Crystal & Space group & Case & measured & Functional & Remark & Result \\
\hline
Cd2AsCl & P3m1 & +1% biaxial strain in the (0001) plane & - & GGA-PBE & - & out-of-plane strain normal to (0001) -0.957 % \\
tetragonal Pb2CuH6 & I4/mmm & - & - & PET-OMAD-S (machine-learned potential) & doubtful: it relaxed to a cell whose proportions differ from the given one's by over 8% & E_f 0.3 eV/atom \\
monoclinic Ti3PtSi4 & Pm & (001) plane strained biaxially by +3% & - & GGA-PBEsol & - & calculated VBM–CBM gap 0.0 eV \\
tetragonal BaLiTeF & P4/nmm & - & - & DFT-LDA & - & elastic constant C13 34.09 GPa; elastic constant C33 46.64 GPa; elastic constant C44 33.72 GPa; polycrystalline Poisson's ratio ν (Hill average) 0.262; polycrystalline longitudinal sound velocity 3.779 km/s; S-wave velocity of the polycrystalline material 2.146 km/s \\
HfVO4 & I-4m2 & started as Imm2 & - & DFT-LDA & - & magnetization M 0.2 μB per atom \\
monoclinic Ga2AlN3 & Cm & ε_biax = -4.5% in the (100) plane, all other strains zero & Ga2AlN3 (alloy, P63mc): band gap 4.09 eV (film, photoluminescence peak) & HSE06@PBE & - & calculated minimum direct band gap 4.288 eV \\
tetragonal Ca2TiFeO6 & P4/mmm & - & - & GGA-PBEsol & - & electronic DOS in a window of about ±0.2 eV centered on the Fermi energy 0.186 states/eV per atom; near-EF spin polarization -60.47 %; Voigt–Reuss–Hill shear modulus 104.4 GPa; isotropic Young's modulus in the Voigt–Reuss–Hill (VRH) scheme 262.9 GPa; elastic constant C11 331.3 GPa; elastic constant C12 100.2 GPa \\
tetragonal MgYGaO4 & I4mm & - & - & MACE-MPA-0+D3(BJ) (machine-learned potential) & - & E_f -2.7 eV/atom \\
trigonal Ge3Si & P3m1 & (0001) plane strained biaxially by +2.4% & - & r2SCAN meta-GGA & without LO-TO splitting & ω_max(Γ) 397 1/cm \\
tetragonal AuTa & P4/mmm & - & - & WC & - & electronic DOS in a window of about ±0.2 eV centered on the Fermi energy 0.661 states/eV per atom; mean Fermi speed 6.288 10⁵ m/s \\
tetragonal GeSn2ZnO4 & P4/nmm & - & - & rVV10 & - & average electron effective mass 0.46 mₑ \\
tetragonal TiCoCu2 & P4mm & at a pressure of 6 GPa & - & LDA (VWN) & - & electronic DOS g(EF) 0.452 states/eV per atom \\